First-principles data

| compound | symmetry | system | method | remark | result | lab value |
|---|---|---|---|---|---|---|
| ZrNbSiN | R3m | - | MACE-MPA-0 (machine-learned potential) | - | shear modulus (Hill average) 46.20 GPa; Young's modulus (Hill average) 123.2 GPa; elastic constant C11 225.5 GPa; elastic constant C12 110.2 GPa; elastic constant C13 102.8 GPa; elastic constant C33 115.5 GPa | - |
| GeSi7 | P-4m2 | -2% biaxial strain in the (001) plane | PBE | - | strain normal to the (001) plane 1.477 % | - |
| laurite (RuS2) | - | at 9 GPa | r2SCAN | without LO-TO splitting | highest zone-center phonon 460 cm⁻¹ | - |
| Mg4Cu3O7 | R-3m | - | r2SCAN | - | volume 9.3 Å³ per atom | - |
| Ba2InPO6 | P4/mmm | - | r2SCAN | - | electron effective mass 0.26 electron masses | - |
| CaCu2S2 | I4/mmm | - | AM05 | - | elastic constant C33 159.3 GPa; elastic constant C44 4.75 GPa; Poisson's ratio (Hill average) 0.390 | - |
| InBNP | P3m1 | - | rSCAN | - | formation energy -0.24 eV per atom | - |
| Li2PtC2 | P-3m1 | +0.5% uniaxial strain along [11-20] | LAK | - | energy relative to the unstrained cell 0.027 meV/atom; uniaxial stress, positive in tension 0.177 GPa | - |
| Ni2GeSi | Pmc2_1 | +3% uniaxial strain along [001] | MACE-MPA-0 (machine-learned potential) | - | volume 12.9 Å³ per atom | - |
| Ag2Cu3NiSn2 | Pm | - | PBEsol | - | volume 15.1 Å³ per atom | - |
| Ti4HfCN4 | R3m | -2.25% biaxial strain in the (0001) plane | LDA | - | lattice constant a 2.948 Å; lattice constant c 37.41 Å; density 7.748 g/cm³; mean distance to the nearest neighbour 2.099 Å; shortest distance from C to its first shell of neighbours 2.092 Å; longest distance from C to its first shell of neighbours 2.094 Å | - |
| Mg3ZnN | Pm-3m | - | SCAN | - | volume 15.2 Å³ per atom | - |
| Ba2RuNbO6 | P4/mmm | +0.8% biaxial strain in the (110) plane | PBE | - | calculated band gap 0.00 eV | - |
| InGaAl2P4 | Cm | - | HSE06@PBE | - | calculated smallest direct gap 2.346 eV | - |
| AgScS2 | R3m | - | PBE0 | - | calculated band gap 2.77 eV | - |
| Fe3Au | Pm-3m | - | PBEsol | - | density 11.86 g/cm³; mean distance to the nearest neighbour 2.623 Å; lattice constant a 3.709 Å; mean distance from the Fe site to its 12 nearest neighbours 2.623 Å | - |
| MoB2 | P6_3/mmc | - | PBEsol | - | bulk modulus 315 GPa | MoB2 (R-3m): bulk modulus = 296 GPa (powder, synchrotron XRD in diamond anvil cell) |
| HfTi2TaO8 | Imm2 | on the lattice of HfTi2VO8 | HSE06 | - | largest spin moment on one atom 0.692 μB | - |
| antiperovskite La3InO | Pm-3m | - | PBEsol | - | density 7.231 g/cm³; mean distance to the nearest neighbour 2.712 Å; lattice constant a 5.010 Å; mean distance from the La site to its 2 nearest neighbours 2.505 Å | a = 5.19 Å (powder) |
| InAlO3 | R32 | - | PBE | - | density 5.784 g/cm³; mean distance to the nearest neighbour 1.991 Å; lattice constant a 5.238 Å; lattice constant c 13.76 Å; mean distance from the In site to its 6 nearest neighbours 2.204 Å | - |
| TlGaPAs | Pmm2 | +1.5% biaxial strain in the (001) plane, other dimensions held | PBEsol | without LO-TO splitting | highest zone-center phonon 294 cm⁻¹ | - |
| Ruddlesden-Popper Sr2SnO4 | I4/mmm | +2% biaxial strain in the (001) plane | r2SCAN | - | electron effective mass 0.37 electron masses | - |
| AgCuSn | I4mm | at 16 GPa | PBE+rVV10L | - | volume 15.8 Å³ per atom | - |
| Pb2CeWS6 | P4/mmm | - | r2SCAN | doubtful: it includes the strain energy of another functional's geometry | formation energy -0.61 eV per atom | - |